According to PBE, a neutral P-on-B antisite (site 2 of 2) in trigonal AlB2P3 [P3m1] (24-atom cell, μi = μi(pure element)) has an E_form of 2.11 eV. At the r2SCAN level, Ga at the C position in tetragonal CSiO4 [I41md] (25% Ga-doped) shows a c lattice constant of 6.953 angstrom, an average distance from the dopant site to its 2 nearest neighbors of 1.740 angstrom and a relative change in volume per atom of 0.031 %. According to PBE, vanadium at the Nb position (site 2 of 3) in trigonal NbSiC2 [P3m1] (on 1 of 9 sublattice sites) has a density of states within about 0.4 eV of the Fermi energy of 0.371 states/eV per atom. According to PBE, a neutral Mo-on-Mg antisite in monoclinic MgMo4Al [C2/m] (36-atom cell, μi = μi(pure element)) (remark: doubtful: it includes the strain energy of another functional's geometry) has an E_form of -1.01 eV. At the PET-OMat-S (machine-learned potential) level, monoclinic Hf2CoNi3Si4 [Cm] shows a bulk modulus K of 176 GPa. At the PBE+D3(BJ) level, W2ReS6 [Cm] (remark: doubtful) shows a density of states within about 0.4 eV of the Fermi energy of 0.391 states/eV per atom. According to HSE06, the (010) orthorhombic titanium dioxide surface [Pnma] (9.4 Å thick film) has a theoretical direct band gap of 4.628 eV. As measured, bulk TiO2 (anatase, I41/amd) has a smallest direct gap of 3.98 eV (experiment quoted from earlier work). At the MACE-MPA-0 (machine-learned potential) level, trigonal Ge5Si7 [P3m1] shows an elastic stiffness constant C44 of 43.07 GPa, a ν_VRH of 0.248 and an empirical Vickers hardness estimate of 7.445 GPa. At the PBE+D3(BJ) level, a sheet of In2TeSe [Cm] (2 layers) (remark: doubtful) shows an ionization energy of 5.18 eV. At the PBEsol level, a sheet of ScSbSeTe2 (remark: doubtful) shows an ionization energy of 5.03 eV. At the r2SCAN level, the (100) tetragonal TiCd surface [P4/nmm] (8.6 Å thick film) shows a work function Φ of 3.85 eV. At the r2SCAN+rVV10 level, the neutral S vacancy in orthorhombic Sr2Pb2O3S [Fmm2] (32 atoms per supercell) shows a theoretical largest eigenvalue gap in the neighborhood of the Fermi level of 0.393 eV and a theoretical HOMO-LUMO gap of 0.141 eV. According to PET-MAD-S 1.6+D3(BJ) (machine-learned potential), tetragonal Na3AsSe4 [P-421c] has a formation energy from the elements of -0.88 eV per atom. At the LDA level, A-gadolinium oxide shows a volume per atom of 13.5 Å³ per atom. Experiment gives Gd2O3 (Ia-3) a volume of 15.70 Å³/atom (diffraction). At the r2SCAN+D3(BJ) level, monoclinic ZrTiP2Cl2 [Pm] shows a volume per atom of 22.1 Å³ per atom. At the LDA level, a film with its surfaces parallel to the (010) planes of TaMo (slab thickness ca. 9 Å, Miller indices {110} in the underlying cubic lattice, Ti substitution at the outermost Ta positions) shows a theoretical energy band gap of 0.00 eV. According to PBEsol, the neutral F vacancy in orthorhombic Ta2F [Fmmm] (36 atoms per supercell) has a density of states within about 0.4 eV of the Fermi energy of 0.709 states/eV per atom. According to PBE, rhombohedral NaLiTaNbO6 [R3] has a formation energy from the elements of -2.62 eV per atom. At the PBE level, rhombohedral CdZnO2 [R3m] shows an a of 3.427 angstrom and a c lattice constant of 17.23 angstrom. At the PBE+D3(BJ) level, a 2D sheet of rhombohedral InGaSe2 [R3m] (number of layers: 4) shows a cleavage energy of 0.32 J/m2. At the PET-OMat-S (machine-learned potential) level, the (11-20) hexagonal MnCo surface [P-6m2] (8.5 Å thick film) shows a surface energy per unit area of 2.77 J/m2. According to optB88-vdW, the (100) surface of AgCuO [P4322] (13.2 Å film) has a surface energy per unit area of 0.98 J/m2. According to PBEsol, monoclinic HfZrTi2O8 [Pm] has a formation energy from the elements of -3.34 eV per atom. At the PBEsol level, the (100) tetragonal BaSrTiO4 surface [I4mm] (9.8 Å thick film) shows an electron affinity χ of 2.10 eV.